DFT results

* Ca4 Co1 O6 (R3̄c, #167): r²SCAN+rVV10 formation energy -2.74 eV/atom
* Ge1 Pt1 Se1 (Pca2₁, #29): HSE06+D3 computed band gap 1.09 eV
* B1 Ru2 (P3̄m1, #164), (0001) slab: r2SCAN WF 4.93 eV
* MgCdSeS (P3m1): HSEsol formation energy -1.12 eV/atom
* Th2AlC2 (I4/mmm), face: (0 0 1): r²SCAN+rVV10 minimum surface energy among terminations of the (001) plane 1.18 J m⁻², Φ_(001) (most stable termination) 3.18 eV
* Na2 Se3 Sn2 (I2₁3, #199): r²SCAN+rVV10 computed band gap 1.07 eV
* Mg₂Ni₃Si Laves phase, (022̄1) slab, without spin polarization: r2SCAN WF 4.33 eV
* IrO2 (P42/mnm), (110) surface: r2SCAN WF 6.02 eV
* Bi3AsTe2 (C2/c): HSE06 with spin-orbit coupling HSE06 band gap reduction due to spin-orbit coupling 0.00 eV
* Ga3 Y1 Zr1 (Cmmm, #65): r2SCAN (remark: with most of the surface rearranged) mean surface energy of the equilibrium morphology 0.926 J m⁻², area fraction of the dominant facet family in the Wulff shape 47 %, Wulff shape flatness 2.06, elongation of the equilibrium morphology 1.02, equilibrium morphology sphericity 0.83, energy of formation of a 5 nm nanocrystal -0.432 eV/atom
* In1 Mg3 Rh1 (Cmcm, #63), (112) slab: r2SCAN WF 3.68 eV
* Cd1 Mg1 Se2 (P4̄m2, #115): r²SCAN+rVV10 density ρ 4.50 g cm⁻³, signed distance to the hull of all other phases (positive above) 14 meV/atom, E_coh 3.22 eV/atom
* Ir1 Zn3 (Pm3̄m, #221), neutral point defect V_Ir: r2SCAN change in total supercell magnetisation on introducing a vacancy 0.00 μ_B
* 3R-YCuO₂: HSE06 computed min. direct gap 4.02 eV, computed electronic band gap E_g with SOC included 3.92 eV, density ρ 5.00 g cm⁻³, signed distance to the hull of all other phases (positive above) -16 meV/atom; vs experiment: YCuO2 (phase not stated): optical gap = 3.5 eV
* Bi2 Se1 (P3̄m1, #164), (0001) slab: r²SCAN+rVV10 surface energy 0.23 J m⁻²
* Hf5 N2 Zr2 (C2/m, #12), (010) slab: PBEsol WF 3.52 eV
* Fe1 Ni2 (Immm, #71), neutral point defect V_Ni: r2SCAN change in total supercell magnetisation on introducing a vacancy -0.42 μ_B
* tetradymite (Bi₂Te₂S): r²SCAN+rVV10 mean atomic volume 31.9 Å3/atom; vs experiment: volume = 32.29 Å³/atom (diffraction)
* RbBeBr3 (C2/m): HSE06 computed min. direct gap 6.00 eV, computed electronic band gap E_g with SOC included 5.88 eV
* Cd8 Co1 Te32 Zn23 (P4̄2m, #111): r²SCAN+rVV10 B_0 50 GPa
* SrMg5Al2 (Immm): r2SCAN average energy of a set of vacancies 0.96 eV
* Al2 As1 P1 (P4̄m2, #115): r2SCAN formation energy -0.68 eV/atom
* Bi3 Ge6 Hf1 O18 (P1, #1): HSE06 computed band gap 1.83 eV
* C2 Sc9 Tl3 (P3̄m1, #164): r²SCAN+rVV10 shear elastic modulus 65 GPa, modulus of elasticity 156 GPa